Computed values

Measurements on LaMg (Pm-3m) find a volume of 31.17 Å³/atom (diffraction). revPBE predicts that B2 LaMg (Pm-3m, no. 221) has an average volume per atom of 31.9 Å^3/atom.
AM05 predicts that Pb7 S4 Se3 (R-3m, no. 166) (R-3m ordering, 29% unlike pairs) has an average volume per atom of 27.0 Å^3/atom.
Experiment gives Pt (Fm-3m) a volume of 15.08 Å³/atom (diffraction). DFT-PBE gives face-centered cubic platinum an average volume per atom of 15.7 Å^3/atom.
PET-OMat-S (machine-learned potential) gives Co1 In1 (Pm-3m, no. 221) an average volume per atom of 15.3 Å^3/atom.
GFN1-xTB (tight binding) predicts that ordered Sn0.375Si0.125Ge0.5 (P-43m, no. 215) ((001)-plane biaxial strain: +1.2%) has an average volume per atom of 26.9 Å^3/atom.
PET-OMat-S (machine-learned potential) predicts that Cu1 H2 In1 O2 (C2, no. 5) (8 GPa) has an average volume per atom of 10.3 Å^3/atom.
DFT-PBE gives Al1 P6 Sb5 (Pm, no. 6) an average volume per atom of 23.5 Å^3/atom.
rVV10 gives S2 Se2 Ta1 W1 (P3m1, no. 156) ((0001)-plane biaxial strain: -1.5%) an average volume per atom of 20.2 Å^3/atom.
In the lab, H2SO4 (C2/c) shows a volume of 11.15 Å³/atom (diffraction). r2SCAN+D3(BJ) predicts that sulfuric acid (P2_12_12_1, no. 19) has an average volume per atom of 9.9 Å^3/atom.
Stillinger-Weber (force field) predicts that ordered Cd0.5Hg0.5S0.5Te0.5 (Pmm2, no. 25) ((001)-plane biaxial strain: +0.5%) has an average volume per atom of 29.2 Å^3/atom.
DFT-PBEsol gives K1 O6 Ti2 Y1 (P4/mmm, no. 123) an average volume per atom of 11.4 Å^3/atom.
PET-OMat-S (machine-learned potential) predicts that B2 P3 Sb1 (Cmcm, no. 63) has an average volume per atom of 19.7 Å^3/atom.
DFT-PBE gives HfTiO4 (P-4m2) an average volume per atom of 10.7 Å^3/atom.
PBE+D3(BJ) gives NbPBr (P3m1) an average volume per atom of 20.0 Å^3/atom.
vdW-DF2 predicts that Nb1 Pt1 Te4 (C2/m, no. 12) (remark: doubtful: it relaxed to a cell whose proportions differ from the given one's by over 8%) has an average volume per atom of 32.3 Å^3/atom.
optB88-vdW gives NbW3Te8 (Pmm2) an average volume per atom of 27.6 Å^3/atom.
PET-OMat-S (machine-learned potential) gives Bi1 Ga1 Ge1 Se4 (I-4m2, no. 119) an average volume per atom of 25.4 Å^3/atom.
DFT-PBE gives aluminum antimonate (P3_121, no. 152) an average volume per atom of 16.4 Å^3/atom.
DFT-PBEsol gives GeSi9 (I-4m2) an average volume per atom of 20.3 Å^3/atom.
TPSS gives C2 Si1 Ta1 (P3m1, no. 156) an average volume per atom of 12.3 Å^3/atom.
DFT-PBEsol predicts that Ba4Ti3O10 (Cmce) has an average volume per atom of 13.6 Å^3/atom.
PBE+D3(BJ) predicts that PdTaNbS6 (Cm) (+0.75% uniaxial strain along [010]) has an average volume per atom of 18.6 Å^3/atom.
DFT-PBE gives ordered NaCaSb0.5As0.5 (Pmm2, no. 25) an average volume per atom of 28.8 Å^3/atom.
DFT-PBEsol gives Co1 K2 O4 Ti1 (Pmm2, no. 25) an average volume per atom of 11.9 Å^3/atom.